MACE-MPA-0 (machine-learned potential) predicts that trigonal LiPt2Au9 (P-3m1) has a lowest optical phonon at the zone centre (negative if imaginary) of 40.54 cm⁻¹. PET-OMAD-S (machine-learned potential) predicts that orthorhombic AgPdO2 (Pmmm) (remark: without LO-TO splitting) has a highest zone-center phonon of 530 cm-1. r²SCAN gives monoclinic Ba2ZnO3 (C2/c) (remark: without LO-TO splitting) a highest zone-center phonon of 607 cm-1. GGA-PBEsol gives Sr3CdIn6O12Te (R3m) (remark: doubtful) a static dielectric constant of 10. HSE predicts that tetragonal Sn2PbC (I-42d) has a volume of 25 Å³/atom. mBJ gives NaLi2MoF6 (R-3) a largest spin moment on one atom of 2.739 μB. r²SCAN gives CsCl-type LiPd (Pm-3m) (+2% biaxial strain in the (111) plane) a calculated band gap of 0.0 eV. GGA-PBEsol predicts that C54 TiGe2 (Fddd) (-0.5% uniaxial strain along [001]) has a volume of 15 Å³/atom. In experiments on unstrained TiGe2 (Fddd), the volume is 15.97 Å³/atom (diffraction).